Simulation summary

1. In₂PAs [#164], P-3m1 order with 12% unlike pairs: DFT-PBEsol average volume per atom 21.8 Å³ per atom
2. Ga₃In₂As₂Sb₃ [#160], -0.8% biaxial strain in the (0001) plane: DFT-PBEsol average volume per atom 28.2 Å³ per atom
3. Ti₂HfMoC₄ (titanium hafnium molybdenum carbide) [#12], -0.75% biaxial strain in the (001) plane: hybrid DFT (HSE06) average volume per atom 10.4 Å³ per atom
4. HgScAu intermetallic [#189]: HISS average volume per atom 20.1 Å³ per atom
5. Ba₄AgAu₂Bi intermetallic [#160], R3m order with 75% unlike pairs: DFT (r2SCAN) average volume per atom 35.1 Å³ per atom
6. CoAl₃ intermetallic [#194], +1.5% uniaxial strain along [0001]: MEAM (force field) average volume per atom 14.6 Å³ per atom
7. Ni₄Ca₄Si₃Ge [#146]: DFT (LDA) average volume per atom 18.2 Å³ per atom
8. AgAu₂Pb intermetallic [#36]: TM average volume per atom 19.9 Å³ per atom
9. SrMgF₄ (strontium magnesium fluoride) [#63]: DFT-PBEsol average volume per atom 13.6 Å³ per atom; vs measured: SrMgF4 (P21): volume = 13.20 Å³/atom (150 K, diffraction)
10. FePtAl₂ intermetallic [#123]: r2SCAN-L average volume per atom 12.9 Å³ per atom
11. AlInIr₂Ti₂Mg₂ [#115], -1% biaxial strain in the (001) plane: MACE-MPA-0 (machine-learned potential) average volume per atom 16.0 Å³ per atom
12. SnPb₄Se₅ (tin lead selenide) [#166], +2.4% uniaxial strain along [1-100]: GFN1-xTB (tight binding) average volume per atom 25.3 Å³ per atom
13. SrS (strontium sulfide) [#221], at 3 GPa: DFT-PBEsol average volume per atom 22.3 Å³ per atom; vs measured: SrS (Fm-3m) at ambient pressure: volume = 27.14 Å³/atom (diffraction)
14. CsCl-type CoSi [#221]: SevenNet-l3i5 (machine-learned potential) average volume per atom 10.8 Å³ per atom
15. C20H14N2O8 [P-1], at 2 GPa: HSE06+D3(BJ) average volume per atom 8.8 Å³ per atom; vs measured: C20H14N2O8 (P-1) at ambient pressure: volume = 9.84 Å³/atom (296 K, diffraction)
16. RuCo₄Ni₃ intermetallic [#47]: MACE-MPA-0 (machine-learned potential) average volume per atom 11.4 Å³ per atom
17. C₆F₆ [#14]: DFT (LDA) average volume per atom 10.9 Å³ per atom; vs measured: C6F6 (I41/a): volume = 12.62 Å³/atom (125 K, diffraction)
18. SrB₂PbO₆ [#148], +1.5% biaxial strain in the (0001) plane: DFT (r2SCAN) average volume per atom 12.8 Å³ per atom
19. Ca₃PdGa₃Ge₂ (calcium palladium gallium germanide) [#189]: DFT-PBEsol average volume per atom 19.8 Å³ per atom
20. C₄H₅IN₂O [#2]: r2SCAN+D3(BJ) average volume per atom 11.8 Å³ per atom; vs measured: volume = 12.42 Å³/atom (296 K, diffraction)
21. Ca₂CrP₃ (calcium chromium phosphide) [#2]: DFT-PBEsol average volume per atom 19.2 Å³ per atom
22. SnS₂ (tin sulfide) [#137]: MACE-MPA-0+D3(BJ) (machine-learned potential) average volume per atom 25.1 Å³ per atom
23. As₂S₂Se [#166]: r2SCAN+D3(BJ) average volume per atom 21.1 Å³ per atom
24. Mo₃TiSe₆Te₂ [#44]: rev-vdW-DF2 average volume per atom 21.9 Å³ per atom